DFT results

[r2SCAN+U+rVV10] KLiFeBr4 (space group I-4): volume = 31.9 Å³/atom
[r2SCAN meta-GGA] MnNi3 (space group C2/m): volume = 11.3 Å³/atom; vs lab value: MnNi3 (Pm-3m): volume = 11.60 Å³/atom (diffraction)
[r2SCAN meta-GGA] Ta₂Nb₄In₃C₃ (space group C2/c, no. 15): volume = 15.7 Å³/atom
[r2SCAN+rVV10] CsNaHg₂Br₆ (space group R3̄, no. 148): volume = 37.8 Å³/atom
[r2SCAN meta-GGA] Ba₂CaCu₂CdO₆ (space group P4/mmm, no. 123): volume = 16.0 Å³/atom
[r2SCAN meta-GGA] TiNbAlC (space group P-3m1): volume = 14.2 Å³/atom
[r2SCAN meta-GGA] DyAsSe (space group Pnma, no. 62): volume = 22.2 Å³/atom
[r2SCAN meta-GGA] Pd2CuBi (space group P4/mmm): volume = 17.0 Å³/atom
[r2SCAN meta-GGA] RhPd₃As₈ (space group R3̄, no. 148): volume = 18.1 Å³/atom
[r2SCAN+U] Ni₂CoTeO₆ (space group R3, no. 146): volume = 10.6 Å³/atom
[r2SCAN meta-GGA] SrFeSn₃ (space group I4mm, no. 107): volume = 25.9 Å³/atom
[r2SCAN+U] MgVO₃ (space group Pnma, no. 62): volume = 9.5 Å³/atom; vs lab value: MgVO3 (Cmmm): volume = 13.88 Å³/atom (diffraction)
[r2SCAN+U] BaSrCoF₆ (space group P3̄1c, no. 163): volume = 18.0 Å³/atom
[r2SCAN+U] NaLi₂Ni(CO₃)(PO₄) (space group P2₁, no. 4): volume = 10.4 Å³/atom
[r2SCAN meta-GGA] PbMnPuO₆ (space group P3̄1c, no. 163): volume = 14.3 Å³/atom
[r2SCAN meta-GGA] Sc₃CAs (space group Cmcm, no. 63): volume = 17.3 Å³/atom
[r2SCAN+rVV10] CaLaY₂Te₄ (space group P2/m, no. 10): volume = 30.7 Å³/atom
[r2SCAN meta-GGA] Rh₄Ir₂Pd (space group R3̄m, no. 166): volume = 14.0 Å³/atom
[r2SCAN+rVV10] NpCl₄F (space group I4/m, no. 87): volume = 27.1 Å³/atom
[r2SCAN meta-GGA] VPd4Pt3 (space group Pmmn): volume = 14.8 Å³/atom
[r2SCAN meta-GGA] Zr₂Zn₂In (space group Cmmm, no. 65): volume = 18.9 Å³/atom
[r2SCAN+rVV10] La₃GaI₃ (space group I4₁32, no. 214): volume = 36.7 Å³/atom; vs lab value: volume = 36.29 Å³/atom (293 K, diffraction)
[r2SCAN meta-GGA] BaIrSnGe₂ (space group I4mm, no. 107): volume = 23.0 Å³/atom
[r2SCAN meta-GGA] Ca₃Pt₄Si₂ (space group C2/m, no. 12): volume = 19.9 Å³/atom
[r2SCAN+rVV10] Ca₁₂Bi₄PN₃ (space group Im3̄m, no. 229): volume = 24.9 Å³/atom
[r2SCAN+rVV10] AgPtSe₄ (space group Imma, no. 74): volume = 23.9 Å³/atom
[r2SCAN meta-GGA] Y2MgAl2 (space group Cmmm): volume = 24.0 Å³/atom
[r2SCAN+rVV10] C₉H₁₀N₄S₂ (space group P1̄, no. 2): volume = 10.3 Å³/atom
[r2SCAN meta-GGA] PdPtSb (space group Pnma, no. 62): volume = 18.4 Å³/atom
[r2SCAN meta-GGA] Mg₂PtZn₆ (space group C2/m, no. 12): volume = 15.8 Å³/atom
[r2SCAN meta-GGA] Ag₄OF₂ (space group I4/mmm, no. 139): volume = 16.2 Å³/atom
[r2SCAN meta-GGA] CaYAg₂ (space group P4/mmm, no. 123): volume = 24.1 Å³/atom